* LiNbO3-type LiTaO3: SevenNet-l3i5+D3(BJ) (machine-learned potential) cell volume per atom 11 Å3/atom [experimental value: volume = 10.57 Å³/atom (293 K, diffraction)]
* Ti3Ir2Ga3 (P-62m, No. 189), neutral Ti_Ir, simulation box of 24 atoms: hybrid DFT (HSE06) electronic density of states near the Fermi level (within about 0.4 eV) 0.475 states/eV per atom
* BaPdAgZn (R3m), (11-20) surface, 9.0 Å film: DFT (r2SCAN) average nearest-neighbor distance ⟨dNN⟩ 2.751 Å, film thickness (nucleus to nucleus) 7.211 Å, smallest interatomic separation 2.519 Å
* Ga3AlN3As (Pm, No. 6): DFT (r2SCAN) lattice constant a 8.022 Å, lattice constant b 3.347 Å, cell length c 8.051 Å
* Ti3IrO (Cmcm, No. 63): TASK electronic density of states near the Fermi level (within about 0.4 eV) 0.586 states/eV per atom
* HfZrNb2N4 (P3m1, No. 156), Bi_Nb (site 1 of 2), 1 of 8 replaced: MACE-MPA-0 (machine-learned potential) ΔE_sub 6.2 eV
* Ti2TaNbCo12 (P4/mmm, No. 123): DFT (PBEsol) electronic density of states near the Fermi level (within about 0.4 eV) 1.245 states/eV per atom
* Ta2WMo2S10 (Cm, No. 8): BEEF-vdW electronic density of states near the Fermi level (within about 0.4 eV) 0.349 states/eV per atom